Computed values

| Formula | Space group | System | Method | Remark | Result | lab value |
|---|---|---|---|---|---|---|
| C16 Zr<sub>2</sub>Ni(101) surface | I4/mcm | t<sub>film</sub> = 10.2 Å | LDA | - | work function 3.8 eV | - |
| FeB-type HfSi(100) surface | - | t<sub>film</sub> = 10.3 Å | PBEsol | - | work function 2.9 eV | - |
| 3R-WS<sub>2</sub> | - | nanosheet, 2 monolayers | r2SCAN+D3(BJ) | doubtful | electron affinity (EA) 4.0 eV | - |
| PdCo3Si8 | Cmmm | - | MACE-MPA-0 (machine-learned potential) | - | enthalpy of formation -0.4 eV atom⁻¹ | - |
| AlTaO<sub>4</sub> | Cmmm | W dopant on a Ta site, 1/4 substitution | PBEsol | - | a 6.379 angstrom; unit-cell parameter b 6.536 angstrom; unit-cell parameter c 2.954 angstrom; ⟨d<sub>NN</sub>⟩ (dopant site, 6-fold coordination) 1.965 angstrom; relative change in volume per atom -0.863 % | - |
| TaWS<sub>2</sub>Se<sub>2</sub> | P-6m2 | - | vdW-DF-C09 | doubtful | density of states within about 0.4 eV of the Fermi energy 0.366 states/eV per atom | - |
| NaNCO | Cm | - | PBE0@PBE | - | theoretical VBM–CBM gap 6.6 eV | - |
| SnSi<sub>2</sub>O<sub>6</sub> | C2 | - | PBE+D3 | - | theoretical VBM–CBM gap 3.3 eV | - |
| AlIn | P4/mmm | - | PBE | - | density of states within about 0.4 eV of the Fermi energy 0.425 states/eV per atom | - |
| Na<sub>2</sub>S(001) surface | Pnma | t<sub>film</sub> = 12.5 Å | PET-OMat-S (machine-learned potential) | - | surface energy 0.4 J/m^2 | - |
| SrCaSn2O6 | I-42m | - | PBEsol | doubtful | harmonic mean of the directional hole effective masses 1.534 m₀ | - |
| PtPdSi<sub>2</sub>(010) surface | P2<sub>1</sub>/m | t<sub>film</sub> = 7.2 Å | PBE | - | density of states within about 0.2 eV of the Fermi energy 0.366 states/eV per atom | - |
| ordered Si<sub>0.5</sub>Ge<sub>0.5</sub>O<sub>2</sub>(100) surface | Cmmm | t<sub>film</sub> = 6.1 Å | PBE | - | electron affinity (EA) 5.1 eV | - |
| ordered Hf<sub>0.25</sub>Zr<sub>0.75</sub>O<sub>2</sub> | P-4m2 | N dopant on an O site (site 2 of 4), with 12.5% nitrogen | PBE | - | net spin magnetisation per cell 1 μB; maximum local spin moment 0.624 μB | - |
| HfTiN2 | Pmmn | (001) surface, 5.3 Å film | PBE | - | surface energy 2.2 J/m^2 | - |
| tetragonal SnF<sub>2</sub>(001) surface | - | t<sub>film</sub> = 8.2 Å | PBEsol | - | surface energy 0.1 J/m^2 | - |
| CdTe | - | (110) film, about 14 Å thick, with Se for the outermost Te | HSE06@PBE | - | theoretical minimum vertical band gap 1.692 eV | - |
| PbSnSSe | R3m | In substituting for Sn, 1 in 7 | PBE | - | theoretical highest occupied to lowest unoccupied eigenvalue gap 0.000 eV | - |
| α-ZnCl<sub>2</sub>(110) surface | - | t<sub>film</sub> = 9.7 Å | HSE06@PBE | - | IP 8.8 eV | - |
| PtNiAl<sub>2</sub>(100) surface | Pmn2<sub>1</sub> | t<sub>film</sub> = 8.3 Å | PBEsol | doubtful: it includes the strain energy of another functional's geometry | surface energy 1.9 J/m^2 | - |
| As | Cmce | - | PBE+D3(BJ) | - | average volume per atom 22 A^3/atom | volume 22.13 Å³/atom (diffraction) |
| ordered Mg<sub>0.5</sub>Cd<sub>0.25</sub>Zn<sub>0.25</sub>O | Pm | - | PBEsol | doubtful | ε<sub>∞</sub> (isotropic average) 4.262; orientationally averaged refractive index in the long-wavelength limit 2.064 | - |
| ordered Cd<sub>0.5</sub>Zn<sub>0.5</sub>S(11-20) surface | P3m1 | t<sub>film</sub> = 7.9 Å | PBE+D4 | doubtful: it includes the strain energy of another functional's geometry | surface energy 0.5 J/m^2 | - |
| LaCu<sub>2</sub>Si<sub>2</sub>(100) surface | I4/mmm | t<sub>film</sub> = 6.2 Å | PET-MAD-S 1.6 (machine-learned potential) | - | surface energy 1.4 J/m^2 | - |